Calculated properties

At the PET-OMat-S (machine-learned potential) level, KZn2Al2 in I4/mmm, #139 (remark: doubtful: it relaxed to a cell whose proportions differ from the given one's by over 8%) shows a shear modulus (Hill average) of 8.85 GPa, a Young's modulus (Hill average) of 24.48 GPa, an elastic constant C11 of 65.39 GPa, an elastic constant C12 of 4.59 GPa, an elastic constant C13 of 28.96 GPa and an elastic constant C33 of 61.22 GPa.

At the mBJ level, Sr2GaSbO6 in P4/mbm, #127 shows a computed smallest direct gap of 2.207 eV.

According to LDA, BaSrOSe in P4/mmm, #123 has a computed band gap of 1.7 eV.

At the PET-OMat-S (machine-learned potential) level, Mo2WN3 in P-6m2 (remark: without LO-TO splitting) shows a top optical phonon of 515 cm⁻¹.

According to PBE, ordered Cd0.75Zn0.25Se in P21, #4 has a mean electron mass of 0.08 electron masses.

At the r²SCAN level, ordered Mg0.25Hg0.25Zn0.5Te in P-4m2, #115 (-0.75% strain applied along the [100] axis) shows a lowest optical phonon at the zone centre (negative if imaginary) of 26.21 cm⁻¹.

According to r2SCAN+D4, ordered CuCl0.5I0.5 in P4mm, #99 has a volume of 22 Å³ per atom.

At the rigid-ion Morse (force field) level, GeSi2O6 in C222, #21 ((010) biaxial strain, ε∥ = +1.6%, ε⊥ = 0) shows an energy relative to the unstrained cell of 6.776 meV/atom and a mean in-plane stress, positive in tension of 4.430 GPa.

At the LDA level, MoP in I41md, #109 (remark: doubtful: differences from other cells or methods may come from unequal k-meshes, smearings or other settings) shows a shear modulus (Hill average) of 123.6 GPa, a Young's modulus (Hill average) of 317.7 GPa, an elastic constant C11 of 417.7 GPa, an elastic constant C12 of 187.0 GPa, an elastic constant C13 of 172.7 GPa and an elastic constant C33 of 336.2 GPa.

According to PBE, ordered Mg0.25Cd0.25Zn0.5O in P3m1, #156 has a mean electron mass of 0.18 electron masses.

At the r²SCAN level, Cs2SiCl2F4 in I4/mmm (+0.5% biaxial strain in the (110) plane) shows a volume of 23 Å³ per atom.

At the TPSS level, BaPtGe in P-6m2, #187 (fixed BaPtSb cell) shows a computed band gap of 0.0 eV.

At the LDA level, c-ZrO2 shows a computed band gap of 3.2 eV. Experimentally, it has a band gap of 5.8 eV (cubic fluorite, indirect).

At the r²SCAN level, Li2TaNbO6 in Pmm2 shows a mean electron mass of 0.59 electron masses.

According to PBE+D3(BJ), BiTe in P-3m1, #164 (+2.4% (0001) biaxial strain) has an energy relative to the unstrained cell of 7.332 meV/atom and a mean in-plane stress, positive in tension of 1.429 GPa.

At the WC level, GaAl6P7 in Cm, #8 shows a hole mass (harmonic mean over directions) of 0.323 m_e.

At the PET-MAD-S 1.6 (machine-learned potential) level, In4GaAlN6 in Cm, #8 shows an energy of formation of -0.5 eV per atom.

At the rigid-ion Morse (force field) level, ordered Ge0.25Si0.75O2 in Cmmm, #65 (-0.5% (001) biaxial strain) shows an energy relative to the unstrained cell of 0.580 meV/atom and a mean in-plane stress, positive in tension of -2.203 GPa.

At the WC level, Li16Ta2As8O in R-3, #148 shows a computed band gap of 1.7 eV.

According to PW91, ordered Sc0.5In0.5N in R-3m, #166 has a mean electron mass of 0.72 electron masses.

At the PBE level, Pt3Cd3Ga2 in Pmm2, #25 (-0.8% strain applied along the [001] axis) shows a density of states within about 0.2 eV of the Fermi level of 0.338 states/eV per atom, an energy relative to the unstrained cell of 0.228 meV/atom and a uniaxial stress, positive in tension of -0.384 GPa.

According to PBE, zinc-blende Sn0.5Si0.5 (Pmm2-ordered, unlike-pair fraction 100%) has an energy relative to the Pmma order of -11.85 meV/atom.

According to PBEsol, AsTe in Fm-3m, #225 (+1.6% strain applied along the [111] axis) (remark: doubtful) has a density of states within about 0.2 eV of the Fermi level of 0.539 states/eV per atom and a mean Fermi velocity of 14.75 10⁵ m/s.

At the Tersoff (force field) level, SiGe in R-3m (-0.5% biaxial strain in the (0001) plane) (remark: without LO-TO splitting) shows a top optical phonon of 504 cm⁻¹. In experiments on Si0.5Ge0.5 (diamond-type random alloy, Fd-3m), the highest zone-centre phonon is 490 cm⁻¹ (film, 300 K, Raman scattering).

According to LDA, P2OSe2 in P4/nmm, #129 has a lowest optical phonon at the zone centre (negative if imaginary) of -367.8 cm⁻¹.

At the SevenNet-0 (machine-learned potential) level, InCu3O2 in Pmma, #51 shows an energy of formation of -0.5 eV per atom.

At the PBE+D3(BJ) level, MoSSe in P-6m2, #187 (-1% (0001) biaxial strain) shows a strain normal to the (0001) plane of 0.374 %.

According to PBE, ordered Mg0.25Zn0.75O in P3m1, #156 (-1% strain applied along the [0001] axis) has a computed smallest direct gap of 1.342 eV. When Mg0.25Zn0.75O (alloy, P63mc) is measured, the band gap is 3.83 eV (film, optical absorption).

At the PBE0 level, Pb3HfTi2O9 in P4/mmm, #123 shows a computed band gap of 3.6 eV.

At the PBEsol level, cubic Li3Bi shows a bulk modulus of 30 GPa.

At the PBEsol level, In2GaP3 in P3m1, #156 shows a computed band gap of 0.6 eV.

According to MACE-MPA-0 (machine-learned potential), HfWSi4 in Cmmm, #65 has an energy of formation of -0.3 eV per atom.